Formula; Space group; Case; Functional; Volume [Å³ per atom]; measured
MoSeTe; P3m1, trigonal; -; rev-vdW-DF2; 22.8; -
MgLu4Pd2Zn; R-3m, rhombohedral; biaxially strained by +1.2% in the (0001) plane; DFT-PBE; 21.9; -
Ni2B; I4/mcm, tetragonal; biaxially strained by +1% in the (100) plane; PET-OMAD-S (machine-learned potential); 8.6; unstrained Ni2B (I4/mcm): volume = 8.82 Å³/atom (diffraction)
Co2RuAl; Fm-3m, cubic; -; DFT-PBEsol; 12.0; -
ZrNbO4; P4/mmm, tetragonal; -; DFT-PBEsol; 10.5; -
Nb2CN; Pmmm; +1.5% uniaxial strain along [010]; MACE-MPA-0 (machine-learned potential); 11.2; -
In3AlN2P2; Cmm2, orthorhombic; -; DFT-PBE; 19.2; -
PtNi3GeSi3; Pm, monoclinic; at 3 GPa; DFT-PBE; 13.2; -